First-principles data

| formula | symmetry | system | experimental value | method | remark | result |
|---|---|---|---|---|---|---|
| La$_{3}$AgIn$_{2}$Se$_{8}$ (lanthanum silver indium selenide) | #36 | - | - | r2SCAN | - | density 6.30 g/cm³; energy above competing phases 23 meV/atom; cohesive energy 4.35 eV/atom |
| BaSnTeO$_{6}$ | #149 | temperature: 300 | - | r2SCAN | - | lattice thermal conductivity in its best direction at 300 K by the Boltzmann equation in r2SCAN 8.06 W/(m K); mean lattice thermal conductivity with one isotope of each element at 300 K by the Boltzmann equation in r2SCAN 6.73 W/(m K); share of the heat-carrying phonons' scattering that is by four-phonon collisions at 300 K by the Boltzmann equation in r2SCAN 6.1 %; free path beyond which half of the heat is carried at 300 K by the Boltzmann equation in r2SCAN 27.6 nm; lattice thermal conductivity along a at 300 K by the Boltzmann equation in r2SCAN 8.06 W/(m K); lattice thermal conductivity along b at 300 K by the Boltzmann equation in r2SCAN 8.06 W/(m K) |
| scandium niobate | #14 | wavelength: 193 | - | HSE06 with independent particles, at long wavelengths | - | long-wave refractive index by independent particles on HSE06's bands 2.14; long-wave birefringence by independent particles on HSE06's bands 0.137 |
| InAlP2 | P-4m2 | (001) surface | - | r2SCAN+rVV10 | - | surface energy 1.26 J/m2 |
| InGa$_{2}$N$_{3}$ (indium gallium nitride) | #36 | - | - | G0W0@r2SCAN, before the exciton | - | theoretical band gap by G0W0, before the exciton 2.11 eV |
| Ba$_{2}$Pr$_{3}$As$_{4}$Br | #166 | temperature: 300 | - | r2SCAN+rVV10 | - | share of the heat-carrying phonons' scattering that is by four-phonon collisions at 300 K by the Boltzmann equation in r2SCAN 16.5 %; free path beyond which half of the heat is carried at 300 K by the Boltzmann equation in r2SCAN 21.6 nm |
| zinc-blende CdTe | F-43m | temperature: 300 | thermal conductivity = 7.5 W/(m K) (300 K) | r2SCAN | - | lattice thermal conductivity in its best direction at 300 K by the Boltzmann equation in r2SCAN 6.18 W/(m K); mean lattice thermal conductivity with one isotope of each element at 300 K by the Boltzmann equation in r2SCAN 6.31 W/(m K); share of the heat-carrying phonons' scattering that is by four-phonon collisions at 300 K by the Boltzmann equation in r2SCAN 29.3 %; free path beyond which half of the heat is carried at 300 K by the Boltzmann equation in r2SCAN 186.6 nm; lattice thermal conductivity along a at 300 K by the Boltzmann equation in r2SCAN 6.18 W/(m K); lattice thermal conductivity along b at 300 K by the Boltzmann equation in r2SCAN 6.18 W/(m K) |
| AlTiTaO$_{6}$ (aluminum titanium tantalum oxide) | #7 | - | - | BEEF-vdW | - | formation energy -2.94 eV/atom |
| zinc germanium nitride | #33 | temperature: 300 | - | Boltzmann equation in PET-MAD, on a structure that the potential relaxed and DFT didn't | - | mean lattice thermal conductivity at 300 K by the Boltzmann equation in a learned potential 66.52 W/(m K); lattice thermal conductivity in its best direction at 300 K by the Boltzmann equation in a learned potential 70.08 W/(m K); lattice thermal conductivity in its worst direction at 300 K by the Boltzmann equation in a learned potential 62.64 W/(m K); ratio of the best direction's lattice thermal conductivity to the worst's at 300 K by the Boltzmann equation in a learned potential 1.12; mean lattice thermal conductivity with one isotope of each element at 300 K by the Boltzmann equation in a learned potential 72.51 W/(m K); mean width of the phonons, as a share of their frequency, at 300 K by the Boltzmann equation in a learned potential 0.70 % |
| Ho$_{2}$Rh$_{3}$Ge (holmium rhodium germanide) | #166 | - | - | r2SCAN | 4f moments left out | net magnetic moment 0.00 μB/atom |
| NaSn$_{2}$As$_{2}$ (sodium tin arsenide) | #166 | - | - | G0W0@r2SCAN | - | lifetime of electrons at 2 eV by G0W0 11.8 fs; inelastic mean free path of electrons at 2 eV by G0W0 6.0 nm; inelastic mean free path of electrons at 5 eV by G0W0 1.5 nm; lifetime of holes at 2 eV by G0W0 3.2 fs; inelastic mean free path of holes at 2 eV by G0W0 1.7 nm |
| intermetallic NiCu$_{3}$Ga$_{4}$Al$_{4}$ | #215 | - | - | r2SCAN | - | redness a* less yellowness b* 40 |
| ZnGaGeN3 | P21 | - | ZnGaGeN3 (alloy, P63mc): band gap = 3.03 eV (diffuse reflectance) | r2SCAN | - | theoretical least direct gap 2.00 eV |
| LiMg2In3 | P4/mmm | - | - | PBEsol | - | density 5.16 g/cm³; energy above competing phases 3 meV/atom; states at Fermi level 0.38 per eV per atom |
| vacancy-ordered double perovskite cesium tellurium bromide | #225 | temperature: 600, bands: hse06, doping: 21 | - | Boltzmann transport at a constant relaxation time (r2SCAN's bands fitted to HSE06's, with spin-orbit coupling) | - | Seebeck coefficient with 10²¹ holes per cm³ at 600 K from the bands alone 132 μV/K; conductivity mass with 10²¹ holes per cm³ at 600 K 2.00 mₑ; complexity factor with 10²¹ holes per cm³ at 600 K 1.4; peak power factor with holes at 600 K for 10 fs 28.0 μW/(cm K²); peak power factor with holes at 600 K for 10 fs along the best axis 28.0 μW/(cm K²); ratio of the best axis's peak power factor with holes at 600 K to the worst axis's at that doping 1.0 |
| spinel MgRh$_{2}$O$_{4}$ | #227 | temperature: 300 | - | r2SCAN | - | lattice thermal conductivity along c at 300 K by the Boltzmann equation in r2SCAN 55.40 W/(m K) |